Calculated properties

alphaII-VO5P by r2SCAN+rVV10 → cell volume per atom 10.9 Å³ per atom [expt.: VO5P (Pnma): volume 11.87 Å³/atom (diffraction)]
Rb2Ge5S11 [P1] by r2SCAN+rVV10 → cell volume per atom 24.5 Å³ per atom
Nd2FeAlO6 [P21/c] by hybrid DFT (HSE06) → cell volume per atom 11.3 Å³ per atom
BaZnSiS4 [Ama2] by r2SCAN+rVV10 → cell volume per atom 24.6 Å³ per atom
intermetallic HfAg [P4/nmm, #129] by DFT (r2SCAN) → cell volume per atom 19.3 Å³ per atom
intermetallic ThGa2 [I41/amd, #141] by DFT (r2SCAN) → cell volume per atom 22.2 Å³ per atom [expt.: volume 22.10 Å³/atom (diffraction)]
lithium magnesium zirconium nitride (LiMgZrN2) [P3m1, #156] by DFT (r2SCAN) → cell volume per atom 10.9 Å³ per atom
Fe3Pd2Pt [Pmmm] by DFT (r2SCAN) → cell volume per atom 13.8 Å³ per atom